{"formula": "UPd2Ge2", "sg": "I4/mmm, #139", "xc": "DFT (r2SCAN)", "electronic DOS in a window of about ±0.4 eV centered on the Fermi energy [states/eV per atom]": 0.912, "largest local spin magnetic moment μ_spin [μ_B]": 2.534, "measured": "ordered moment = 1.97 μB (powder, for U, 4.2 K, neutron diffraction)"}
{"formula": "Cu2CaGeS2Te2", "sg": "P1, #1", "xc": "DFT (r2SCAN)", "formation energy per atom [eV/atom]": -0.66}
{"formula": "ZnNiPd6", "sg": "P4/mmm, #123", "xc": "DFT (PBEsol)", "total magnetic moment per atom [μB/atom]": 0.04}
{"formula": "Ca2IrAlO6", "sg": "C2/m", "xc": "DFT (r2SCAN)", "ρ_calc [g/cm³]": 6.041, "avg. NN distance rNN [angstrom]": 1.983, "lattice parameter along the a axis [angstrom]": 9.254, "lattice constant b [angstrom]": 5.341, "c-axis length [angstrom]": 5.408, "interaxial angle β in the conventional cell [deg]": 125.6}
{"formula": "inverse perovskite Sr3GeO", "sg": "Pnma, #62", "case": "under biaxial strain of -0.75% in the (001) plane", "xc": "DFT (PBEsol)", "calculated lowest direct band-gap energy E_dir [eV]": 0.279}
{"formula": "Sr3Al3Si2VO14", "sg": "P321, #150", "xc": "DFT (PBEsol)", "volume [A^3/atom]": 12.3}
{"formula": "LaV2Si2C", "sg": "P4/mmm, #123", "xc": "PET-MAD-S 1.6 (machine-learned potential)", "formation energy per atom [eV/atom]": -0.68}
{"formula": "potassium lutetium sulfide (KLuS2)", "sg": "R-3m, #166", "xc": "hybrid DFT (HSE06)", "volume [A^3/atom]": 25.0, "measured": "volume = 24.61 Å³/atom (301 K, diffraction)"}